Computed values

r²SCAN+rVV10 run on orthorhombic Rb5Te2Cl2 (Cmce, orthorhombic) finished: magnitude of the Te spin magnetic moment with spin-orbit coupling = 0.32 μ_B, total m_s (with SOC) = 0.97 μB per formula unit
r2SCAN meta-GGA run on orthorhombic TiRh5 (Cmmm, orthorhombic) finished: interband ε_2 at 0.5 eV = 146, interband ε_2 at 0.75 eV = 99, interband ε_2 at 1 eV = 73, interband ε_2 at 1.25 eV = 61, interband ε_2 at 1.5 eV = 52, interband ε_2 at 2 eV = 39
r²SCAN+U shifted to the HSE06 gap run on MnFeF5 (C2/c) finished: refractive index along the c axis at 589 nm = 1.56, refractive index at 589 nm for light polarized along b = 1.70, refractive index at 589 nm normal to the bc plane = 1.76
r²SCAN+rVV10 run on orthorhombic Cs2TaNiS4 (Fddd, orthorhombic) finished: S 3p-band center vs. VBM (occupied states) = -3.20 eV
r2SCAN meta-GGA run on KNaCmF6 (P-3) finished: total magnetization = 6 μB per formula unit, J_s = 0.55 T
r2SCAN meta-GGA run on orthorhombic BaMg2Zn (Cmcm, orthorhombic) finished: heat of formation = -0.14 eV per atom
r2SCAN meta-GGA run on cubic Rh2Ge (Fm-3m, cubic) finished: calculated VBM–CBM gap = 0.00 eV
r²SCAN+U+rVV10 run on monoclinic copper selenite (P21/m, monoclinic) finished: T_N = 35 K, T_MFA = 52 K, Weiss temperature = 38 K, bandwidth of the spin-wave dispersion = 53 meV, maximum magnon velocity v_max = 4.5 km s⁻¹, velocity of the slowest spin waves = 2.4 km s⁻¹ [experimental value: CuSeO3 (P21/c): Néel temperature 8 K (by magnetic susceptibility, on a single crystal)]
r²SCAN+rVV10 run on SnP2O6F2 (P-3) finished: hole eff. mass (ab plane) = 3.4 m_0
r2SCAN meta-GGA run on monoclinic Li2TlRhF6 (C2/c, monoclinic) finished: mean atoms-in-molecules (AIM) basin volume for Li = 3.1 Å3, mean atoms-in-molecules (AIM) basin volume for Tl = 29.1 Å3, mean atoms-in-molecules (AIM) basin volume for Rh = 12.1 Å3, mean atoms-in-molecules (AIM) basin volume for F = 14.4 Å3
r²SCAN+rVV10 run on triclinic C10H40Mn2N10S6Sn2 (P-1, triclinic) finished: atomic volume = 10.4 A^3/atom
r2SCAN meta-GGA run on orthorhombic CeTiAsO2 (Cmcm, orthorhombic) finished: As quadrupolar coupling magnitude = 74.4 MHz, maximum arsenic nuclear quadrupole resonance (NQR) frequency = 37.2 MHz, oxygen electric field gradient (V_zz) = -1.08 ×10²¹ V/m², O-site field-gradient asymmetry parameter = 0.53, O quadrupolar coupling magnitude = 0.670 MHz, maximum oxygen nuclear quadrupole resonance (NQR) frequency = 0.191 MHz
r2SCAN meta-GGA run on tetragonal CaSc2Ni3 (P4/mmm, tetragonal) finished: ρ × λ (worst axis) = 10.9 ×10⁻¹⁶ Ω m²
r2SCAN meta-GGA run on tetragonal Ta3W2Ru (P4/mmm, tetragonal) finished: heat of formation = -0.25 eV per atom
r2SCAN meta-GGA run on tetragonal CrFeCo2 (P4/mmm, tetragonal) finished: ρ × λ (worst axis) = 12.3 ×10⁻¹⁶ Ω m², current spin polarization = -35 %
r2SCAN meta-GGA run on orthorhombic Ca2PdO3 (Immm, orthorhombic) finished: electron DOS mass m_de = 1.3 m_0, effective density of states for electrons at T = 300 K = 3.8e+19 per cm³, energy difference between the first and second conduction bands = 3.02 eV, m_h = 1.6 m_0, density-of-states mass m_d* for holes = 4.7 m_0, effective valence band density of states (300 K) = 2.6e+20 per cm³
r2SCAN meta-GGA run on tetragonal Sc2AuZn (P4/mmm, tetragonal) finished: N_3d(E_F) of Sc in states/(eV·Sc atom) = 0.75, N_5d(E_F) of Au in states/(eV·Au atom) = 0.072, N_3d(E_F) of Zn in states/(eV·Zn atom) = 0.013
r2SCAN meta-GGA run on tetragonal SrMgCuSn2 (I-4m2, tetragonal) finished: interband ε_2 at 3 eV = 11, interband ε_2 at 5 eV = 6.1
r2SCAN meta-GGA run on orthorhombic BaLaIn6 (Pmm2, orthorhombic) finished: In 5s orbital occupancy per atom = 1.2, DOS-weighted average of E − E_F over occupied In 5s states = -5.15 eV, In 5p orbital occupancy per atom = 2.0, DOS-weighted average of E − E_F over occupied In 5p states = -2.72 eV
HSE06 hybrid DFT run on rhombohedral yttrium hydride oxide (R-3m, rhombohedral) finished: calculated VBM–CBM gap = 4.07 eV [experimental value: YHO (fcc): optical gap 3.6 eV (film, direct allowed transitions, approximate value)]
r2SCAN meta-GGA run on La2Pt4AlGe3 (P-4m2) finished: reflectance at 450 nm = 44 %, reflectance at 550 nm = 41 %, reflectance at 633 nm = 48 %, reflectance at 650 nm = 49 %
r²SCAN+U run on tetragonal InGaNpCl6 (P42nm, tetragonal) finished: indium electric field gradient (V_zz) = 1.39 ×10²¹ V/m², In-site field-gradient asymmetry parameter = 0.79, In quadrupolar coupling magnitude = 26.0 MHz, maximum indium nuclear quadrupole resonance (NQR) frequency = 4.10 MHz, gallium electric field gradient (V_zz) = 1.81 ×10²¹ V/m², Ga-site field-gradient asymmetry parameter = 0.84
r2SCAN meta-GGA run on hexagonal Sc2VCo3 (P63/mmc, hexagonal) finished: L* (CIELAB colour) = 80, CIELAB a* = 3, b* coordinate in CIELAB colour space = -2, metric chroma C*_ab = 3
r2SCAN meta-GGA run on orthorhombic Np3(SH)S5 (Cmc21, orthorhombic) finished: N_6d(E_F) of Np in states/(eV·Np atom) = 0.061, N_5f(E_F) of Np in states/(eV·Np atom) = 1.01, N_1s(E_F) of H in states/(eV·H atom) = 0.005, N_3p(E_F) of S in states/(eV·S atom) = 0.12